Calculated properties

When Ge₂SeSnTe₂ [No. 156] (+5.4% shear, axes [0001] and [1-100]) is calculated with LDA, the calculated minimum direct energy gap is 0.291 eV. When BaSr3Si4N8 [Cm] (+1.5% biaxial strain in the (001) plane) is calculated with revPBE+D3(BJ), the calculated minimum direct energy gap is 2.938 eV. When h-BN (initial space group P63/mmc) is calculated with r2SCAN, the calculated minimum direct energy gap is 4.182 eV. In the lab, BN (hexagonal (h-BN), P63/mmc) shows a smallest direct gap of 6.4 eV (film, 300 K, photocurrent spectroscopy). When ordered Ge₀.₂₅Si₀.₇₅O₂ [No. 65] (+3.38% shear, axes [010] and [001]) is calculated with HSE06@PBE, the calculated minimum direct energy gap is 5.904 eV. We ran B3PW91 on ordered In₀.₅Al₀.₅P [No. 115] (ε_biax = -0.5% in the (001) plane) and found that its calculated minimum direct energy gap is 2.810 eV. In experiments on In0.5Al0.5P (zincblende random alloy, F-43m), the smallest direct gap is 2.6 eV (film, low-temperature optical absorption). We ran HSE06@PBE on Ga3AlAs4 [Cm] (+4.5% uniaxial strain along [001], other dimensions held) and found that its calculated minimum direct energy gap is 0.990 eV. Measurements on Ga0.75Al0.25As (alloy, F-43m) find a band gap of 1.81 eV (film, 300 K, direct, reflectivity). We ran PBEsol on ordered Cd₀.₈Hg₀.₂Te [No. 82] and found that its calculated minimum direct energy gap is 0.347 eV. Experiment gives Cd0.8Hg0.2Te (alloy, F-43m) a band gap of 1.05 eV (300 K, optical transmission). When ordered HgAg₂Cl₂.₅Br₀.₅ [No. 156] is calculated with PBEsol (remark: doubtful: the gap is so narrow that the bands may be crossed or inverted), the calculated minimum direct energy gap is 0.099 eV. When SnGeSi6 [P-42m] is calculated with PBE (remark: doubtful: the gap is so narrow that the bands may be crossed or inverted), the calculated minimum direct energy gap is 0.140 eV. When LiNbO3 [P21/c] (+3% uniaxial strain along [010]) is calculated with r2SCANh, the calculated minimum direct energy gap is 4.627 eV. When unstrained LiNbO3 (R3c) is measured, the smallest direct gap is 3.8 eV (single crystal, optical absorption). We ran LDA on hexagonal GeSb₄Te₇ (ε_biax = -0.5% in the (0001) plane) (remark: doubtful: the gap is so narrow that the bands may be crossed or inverted) and found that its calculated minimum direct energy gap is 0.115 eV. When CdSb-type SbZn is calculated with PBEsol (remark: doubtful: the gap is so narrow that the bands may be crossed or inverted), the calculated minimum direct energy gap is 0.402 eV. When CuPt-ordered Ga₀.₅Al₀.₅As [No. 160] is calculated with PBE0@PBE, the calculated minimum direct energy gap is 1.964 eV. We ran PBE+D3 on O₃SnZn [No. 12] (uniaxial strain ε = +1.5% along [001]) and found that its calculated minimum direct energy gap is 0.602 eV. In the lab, unstrained O3SnZn (R-3) shows an optical gap of 3.7 eV (at an unstated temperature, by optical absorption). We ran r2SCAN on AlBN₂ [No. 187] (pressure: 2 GPa) and found that its calculated minimum direct energy gap is 2.780 eV. When ordered Si₁.₅Ge₁.₅N₄ [No. 146] is calculated with PBEsol, the calculated minimum direct energy gap is 2.999 eV. We ran SCAN on SiO2 [Cc] and found that its calculated minimum direct energy gap is 6.207 eV. As measured, SiO2 (P42/mnm) has an optical gap of 8.75 eV (single crystal, 290 K, optical absorption threshold). When a sheet of Y2Te2S is calculated with HSE06, the calculated minimum direct energy gap is 2.074 eV. We ran GW (G0W0 from PBE) on GaAl2As3 [P3m1] and found that its calculated minimum direct energy gap is 1.721 eV. We ran LDA on AlGaNP [No. 8] (ε_biax = -3% in the (010) plane) and found that its calculated minimum direct energy gap is 0.456 eV. When Ba₂O₆SnZr [No. 123] (ε_biax = +3% in the (100) plane) is calculated with WC, the calculated minimum direct energy gap is 1.729 eV. In experiments on unstrained BaZr0.5Sn0.5O3 (alloy, Pm-3m), the band gap is 4.2 eV (UV-vis diffuse reflectance at room temperature). When ordered InTe₀.₅S₀.₅ [No. 46] (pressure: 1 GPa) is calculated with r2SCAN (remark: doubtful: the gap is so narrow that the bands may be crossed or inverted), the calculated minimum direct energy gap is 0.054 eV. When Cd₆HgPbSe₈ [No. 6] (ε_biax = +1.5% in the (001) plane) is calculated with LDA, the calculated minimum direct energy gap is 0.845 eV. When 2H-Te₂W (+1.5% [1-100] uniaxial strain, lateral dimensions fixed) is calculated with GLLB-SC, the calculated minimum direct energy gap is 1.139 eV. When epsilon-InSe [No. 187] is calculated with HSE06, the calculated minimum direct energy gap is 0.920 eV. In the lab, InSe (P-6m2) shows a band gap of 1.31 eV (4 K, near-band-edge photoluminescence peak). When ordered MoS₀.₅Se₁.₅ [No. 156] is calculated with HSE06@PBE, the calculated minimum direct energy gap is 1.629 eV. We ran LDA (VWN) on rutile HfO₂ and found that its calculated minimum direct energy gap is 3.766 eV. When HfO2 (monoclinic, P21/c) is measured, the smallest direct gap is 5.61 eV (powder, 300 K, diffuse reflectance). We ran HSE06@PBE on Cs₂F₆InNa [No. 225] and found that its calculated minimum direct energy gap is 7.481 eV. We ran r2SCAN on Te-I and found that its calculated minimum direct energy gap is 0.515 eV. When it is measured, the band gap is 0.32 eV (hexagonal, electrical conductivity). We ran PBE on TlSbTi2O6 [Amm2] and found that its calculated minimum direct energy gap is 1.954 eV. When InLiTe₂ [No. 140] is calculated with GW (G0W0 from PBE), the calculated minimum direct energy gap is 1.217 eV. In the lab, InLiTe2 (tetragonal, I-42d) shows a band gap of 1.5 eV (direct). When Ba₂O₆ScTa [No. 123] is calculated with SCAN, the calculated minimum direct energy gap is 1.510 eV. Experiment gives Ba2O6ScTa (Fm-3m) a band gap of 4.66 eV (powder, diffuse reflectance).